Q: What does DFT-PBEsol give for Ti4Co2Al3Ga3 [I4/mmm]?
A: The magnetic moment is 0.1 μB per atom.

Q: What does rVV10 give for monoclinic ZrTiV2S8 [C2/m, monoclinic]?
A: The magnetic moment is 0.2 μB per atom.

Q: What does BEEF-vdW give for triclinic Mo8FeW [P-1, triclinic] (remark: not the ground state)?
A: The magnetic moment is 0.3 μB per atom.

Task: estimate the HSE06+D3(BJ) result for PtTiTe3S [P3m1] (on the lattice of PtPdTe3S).
Answer: magnetic moment 0.1 μB per atom

Q: What does DFT-HSE06 give for tetragonal SrIrFeB2 [I-4m2, tetragonal]?
A: The magnetic moment is 0.5 μB per atom.

Task: estimate the DFT-PBEsol result for Ti4CoIrAl4 [P-1] (remark: doubtful: it relaxed to a cell whose proportions differ from the given one's by over 8%).
Answer: magnetic moment 0.1 μB per atom

Task: estimate the r2SCAN+rVV10 result for orthorhombic Mg2Mn2SiGe [Imma, orthorhombic] (remark: not the ground state).
Answer: magnetic moment 1.1 μB per atom

Q: What does HSE12 give for tetragonal CaZrCo2 [P4/mmm, tetragonal] (with the lattice vectors of CaZrIr2)?
A: The magnetic moment is 0.5 μB per atom.

Q: What does LDA (VWN) give for tetragonal W3Fe5 [P4/mmm, tetragonal] (under an applied pressure of 4.5 GPa)?
A: The magnetic moment is 1.1 μB per atom.

Q: What does TPSS give for monoclinic Fe4AlGaB4 [C2/m, monoclinic]?
A: The magnetic moment is 0.6 μB per atom.

Q: What does DFT-HSE06 give for tetragonal Sc2FeRu [P4/mmm, tetragonal]?
A: The magnetic moment is 0.6 μB per atom.

Task: estimate the WC result for Cu3Au-type Mn3Pt.
Answer: magnetic moment 2.8 μB per atom

Task: estimate the DFT-HSE06 result for hexagonal TiSTe [P-6m2, hexagonal].
Answer: magnetic moment 0.0 μB per atom

Task: estimate the r2SCAN-L result for MgCd2Nd [Fm-3m].
Answer: magnetic moment 0.9 μB per atom

Task: estimate the TASK result for tetragonal AuFeI4 [I-4, tetragonal] (with the lattice vectors of AgFeI4).
Answer: magnetic moment 0.8 μB per atom

Task: estimate the DFT-PBEsol result for NbReS3Se [P3m1].
Answer: magnetic moment 0.1 μB per atom

Task: estimate the HSE03 result for orthorhombic Gd2Co2Si5Ge [Amm2, orthorhombic].
Answer: magnetic moment 1.4 μB per atom

Q: What does PBE0 give for cubic VInF3 [Pm-3m, cubic] (under biaxial strain of -1% in the (111) plane)?
A: The magnetic moment is 0.0 μB per atom.

Task: estimate the HSE03 result for tetragonal Ni8Sn [I4/mmm, tetragonal] (under biaxial strain of -1.5% in the (001) plane).
Answer: magnetic moment 0.6 μB per atom

Task: estimate the TASK result for hexagonal CsGdO2 [P63/mmc, hexagonal].
Answer: magnetic moment 1.8 μB per atom

Task: estimate the DFT-HSE06 result for tetragonal Sc2CrN3 [I4/mmm, tetragonal] (remark: not the ground state).
Answer: magnetic moment 0.5 μB per atom

Task: estimate the DFT-PBEsol result for rhombohedral Fe2Ni2Tl [R-3m, rhombohedral].
Answer: magnetic moment 1.2 μB per atom

Task: estimate the PBEsol+SOC result for trigonal MnNiPdSe6 [P312, trigonal] (remark: not the ground state).
Answer: magnetic moment 0.3 μB per atom

Measurements on unstrained Ni0.75Pd0.25 (alloy, Fm-3m) find a saturation moment per atom of 0.59 μB.
Task: estimate the LAK result for cubic Ni3Pd [Pm-3m, cubic] (with the lattice vectors of Ni3Fe).
Answer: magnetic moment 0.7 μB per atom

Task: estimate the DFT-PBEsol result for cubic Co2NiGa [F-43m, cubic].
Answer: magnetic moment 0.7 μB per atom

Task: estimate the PBEsol+SOC result for TaVIr2O8 [Immm] (-1% biaxial strain in the (001) plane).
Answer: magnetic moment 0.1 μB per atom

Q: What does OFR2 give for MnNi7 [Fm-3m]?
A: The magnetic moment is 1.0 μB per atom.

Task: estimate the DFT (LDA) result for tetragonal MgTaCo2 [P4/mmm, tetragonal] (+1.6% biaxial (001) strain at constant perpendicular cell length).
Answer: magnetic moment 0.1 μB per atom

Q: What does WC give for tetragonal Sc3FeRh2 [P4/mmm, tetragonal]?
A: The magnetic moment is 0.0 μB per atom.

Task: estimate the DFT-HSE06 result for cubic CrPdNi4 [F-43m, cubic] (remark: not the ground state).
Answer: magnetic moment 1.2 μB per atom

Task: estimate the DFT-r2SCAN result for cubic MnGa12 [Im-3, cubic].
Answer: magnetic moment 0.2 μB per atom

Q: What does r2SCAN+SOC give for orthorhombic Nd2PtCu [Amm2, orthorhombic]?
A: The magnetic moment is 1.8 μB per atom.